Sc7Hf16VN16 (Fmmm), no spin; DFT-r2SCAN; density 10.33 g/cm³; cohesive energy 6.83 eV/atom; states at Fermi level 0.423 per eV per atom
Lu12Y11AgO24(O2)12 (Cm, No. 8), (001) face; DFT-r2SCAN; surface energy 1.05 J/m2
La3Ga5SnO14 (P321, No. 150); DFT-r2SCAN; volume 13.3 Å³/atom; vs experimental value: volume 13.19 Å³/atom (diffraction)
Li2PdAl (F-43m, No. 216); DFT-PBEsol; calculated band gap 0.00 eV
ZrNiAl (P-62m); DFT-r2SCAN; bulk modulus 148 GPa
As5Se8 (F-43m, No. 216); DFT-r2SCAN; bulk modulus 35 GPa
Al2CTe (I-42d); r²SCAN+rVV10; density 4.33 g/cm³; energy above competing phases 89 meV/atom; cohesive energy 4.69 eV/atom
In6SnBr8 (R-3, No. 148), start: HSE06; G0W0 from HSE06 with spin-orbit coupling; calculated band gap 3.60 eV
Sc4SeS2 (Cmcm, No. 63); r²SCAN+rVV10; volume 19.0 Å³/atom
SrAl2O4 (Pnma); DFT-r2SCAN; bulk modulus 184 GPa
Ga15NbSe40 (P1, No. 1); r²SCAN+rVV10; bulk modulus 19 GPa
zircon-type HoCrO4; r²SCAN+rVV10 (remark: 4f moments left out); net moment 0.17 μB/atom